Simulation summary

crystal & space group & system & functional & remark & result & experimental value \\
\hline
NdScSe3 & Pnma & - & PBE & - & volume 25.5 Å^3/atom & - \\
thallium monofluoride & Fm-3m & - & HSEsol & - & calculated bandgap 2.79 eV & - \\
Fe3Si2O6(OH)3 & P31m & - & r²SCAN & the magnetic order is undecided & net spin moment 0.76 μ_B/atom & - \\
Cs2Co2O5 & C2/m & - & r²SCAN+U & - & maximum local magnetic moment 2.78 Bohr magnetons; magnetisation μ_0M 0.00 T; lowest energy among non-FM spin configurations, referenced to FM -220 meV per magnetic atom & - \\
Li2BeP4O12 & P-421c & - & HSE06 & - & calculated minimum direct energy gap 7.92 eV; mass density 2.52 g/cm3; E_compound − E_competing phases 41 meV/atom & - \\
Ba3CaSe4 & P3m1 & - & r²SCAN & - & E_f -2.28 eV per atom & - \\
bismuth chromite & Pnma & element: Cr & PBEsol+U+V & - & average U value from linear response theory 6.46 eV; average intersite interaction V with the ligands from linear-response theory 1.01 eV; d-orbital contribution to the valence band maximum from PBEsol+U+V 8 % & - \\
LiNi2RhO4 & Cmmm & - & r²SCAN+U & - & E_f -1.36 eV per atom & - \\
CoP4O11 & P21/c & - & r²SCAN+U & - & mass density 2.84 g/cm3; E_compound − E_competing phases -8 meV/atom & - \\
SmPd6In & Fm-3m & - & r²SCAN & - & volume 16.8 Å^3/atom & - \\
AgMoF8 & P4/n & - & r²SCAN+U & - & calculated bandgap 1.04 eV & - \\
Ba5Sb3Cl & P6_3/mcm & - & PBE & - & E_f -1.38 eV per atom & - \\
TiICl2 & C2/m & - & r²SCAN+rVV10 & - & net spin moment 0.25 μ_B/atom & - \\
Cr3B4 & Immm & - & PBE & - & volume 8.0 Å^3/atom & volume 8.20 Å³/atom (diffraction) \\
LaPaN2Te & I4mm & - & PBE & - & mass density 8.23 g/cm3; E_coh per atom 6.53 eV per atom & - \\
LuPtSi & P-62m & - & r²SCAN & - & volume 17.3 Å^3/atom & - \\
Mn3RhO6 & P1 & - & r²SCAN+U & - & maximum local magnetic moment 3.54 Bohr magnetons; magnetisation μ_0M 1.34 T; magnitude of the spin polarisation of the Fermi-level density of states 100 %; lowest energy among non-FM spin configurations, referenced to FM 24.2 meV per magnetic atom & - \\
Lu2ZrSbO4 & P4/mmm & - & r²SCAN & - & volume 15.4 Å^3/atom & - \\
beta-sodium azide & - & - & r²SCANh & - & calculated minimum direct energy gap 5.74 eV; mass density 1.89 g/cm3 & density 1.853 g/cm³ (hexagonal) \\
cubic rubidium hexafluorotitanate(IV) & - & - & r²SCAN+rVV10 & - & E_f -3.56 eV per atom & - \\
KLiFe2O4 & P2_1 & - & r²SCAN & - & net spin moment 0.00 μ_B/atom & - \\
K2MgHfS4 & P2/m & - & HSE06 & - & calculated minimum direct energy gap 2.31 eV & - \\
LiPd2F5 & Cc & - & r²SCAN & - & maximum local magnetic moment 1.34 Bohr magnetons; magnetisation μ_0M 0.00 T; lowest energy among non-FM spin configurations, referenced to FM -91 meV per magnetic atom & - \\
CaCu2S2 & P-3m1 & - & HSE06 & - & volume 17.7 Å^3/atom & - \\